formula, symmetry, theory, remark, result, measured
Al2S3, No. 12, HSE06, -, calculated smallest direct gap 2.72 eV, "Al2S3 (α, P61): band gap 4.1 eV (300 K)"
Bi2MgCd2I3Br9, No. 157, HSEsol, -, calculated smallest direct gap 3.26 eV; ρ 5.11 g/cc; signed distance to the hull of all other phases (positive above) 21 meV/atom, -
NaAgSc2O4, No. 164, HSE06, -, calculated smallest direct gap 4.45 eV, -
SbB3S6, No. 2, HSE06, -, calculated smallest direct gap 3.25 eV; calculated electronic band gap Eg with SOC included 3.19 eV, -
t-LiFeO2, No. 33, HSE06, -, calculated smallest direct gap 4.75 eV; ρ 3.56 g/cc, "LiFeO2 (cubic, Fm-3m): density 4.368 g/cm³ (single crystal)"
MgGa2Te4, No. 7, HSE06, -, calculated smallest direct gap 2.32 eV; calculated electronic band gap Eg with SOC included 1.79 eV, -
Sc4In2O9, P-3c1, HSE06, -, calculated smallest direct gap 5.43 eV, -
Cd3TeSe2, No. 156, HSE06, -, calculated smallest direct gap 0.97 eV; calculated electronic band gap Eg with SOC included 0.68 eV, -
Mg5FeO6, C2/m, r2SCAN+U, -, calculated smallest direct gap 3.07 eV, -
Y5W6O26, No. 2, r2SCAN+U, -, calculated smallest direct gap 0.84 eV, -
LaMoN3, No. 15, HSE06, -, calculated smallest direct gap 3.10 eV; calculated electronic band gap Eg with SOC included 3.08 eV, -
bixbyite In2O3, -, HSE06, -, calculated smallest direct gap 2.65 eV, band gap 2.8 eV (cubic)
SrBi2O6, No. 162, HSE06, -, calculated smallest direct gap 3.05 eV; ρ 6.97 g/cc, -
ZnBeO2, No. 33, HSE06, -, calculated smallest direct gap 4.76 eV, -
ordered Ga0.5Al0.5Te, No. 8, HSE06, -, calculated smallest direct gap 1.92 eV; calculated electronic band gap Eg with SOC included 1.84 eV, -
Os2Si3, No. 60, r2SCAN, -, calculated smallest direct gap 0.96 eV, "band gap 2.3 eV (direct, approximate)"
Gd2CrMo2O12, No. 32, HSE06, -, calculated smallest direct gap 4.06 eV, -
GaVO4, No. 82, r2SCAN, -, calculated smallest direct gap 4.02 eV, -
Tl3LaO3, No. 12, r2SCAN+rVV10, -, calculated smallest direct gap 2.06 eV, -
CdZnSeS, Pmn21, HSE06, -, calculated smallest direct gap 2.25 eV; calculated electronic band gap Eg with SOC included 2.16 eV, "Cd0.5Zn0.5S0.5Se0.5 (wurtzite, P63mc): band gap 2.45 eV (film, 300 K, optical transmission)"
Nd3WO6(BO3), P63, HSE06, 4f levels left out, calculated smallest direct gap 4.92 eV, -
Li7Ge2B3O12, P-4, B3LYP, -, calculated smallest direct gap 6.70 eV; calculated electronic band gap Eg with SOC included 6.42 eV; ρ 3.28 g/cc, -
InAs3O6, No. 2, HSE06, -, calculated smallest direct gap 4.40 eV; calculated electronic band gap Eg with SOC included 4.36 eV; ρ 3.93 g/cc; signed distance to the hull of all other phases (positive above) 80 meV/atom, -
Dy3NpO8, No. 139, HSE06, 4f levels left out, calculated smallest direct gap 2.13 eV, -
Li2H3IO6, No. 173, HSE06, -, calculated smallest direct gap 4.84 eV, -
CrTaMo2O10, No. 11, r2SCAN+U, -, calculated smallest direct gap 2.38 eV, -
GaGeSe, No. 166, HSE06+D3, -, calculated smallest direct gap 1.00 eV; calculated electronic band gap Eg with SOC included 0.96 eV; ρ 5.25 g/cc; signed distance to the hull of all other phases (positive above) 11 meV/atom, -
SrPbTe2, No. 164, HSE06, -, calculated smallest direct gap 1.60 eV; calculated electronic band gap Eg with SOC included 0.72 eV, -
Rb2LuScO4, No. 51, HSE06, -, calculated smallest direct gap 5.09 eV, -
ordered BSe0.5S0.5, No. 11, HSE06, -, calculated smallest direct gap 3.48 eV; calculated electronic band gap Eg with SOC included 3.41 eV; ρ 3.17 g/cc; signed distance to the hull of all other phases (positive above) 29 meV/atom, -
In2(CN2)3, No. 182, HSE06, -, calculated smallest direct gap 3.27 eV; calculated electronic band gap Eg with SOC included 3.26 eV, -
YGeTe3, No. 148, HSE06, -, calculated smallest direct gap 1.76 eV; calculated electronic band gap Eg with SOC included 1.19 eV, -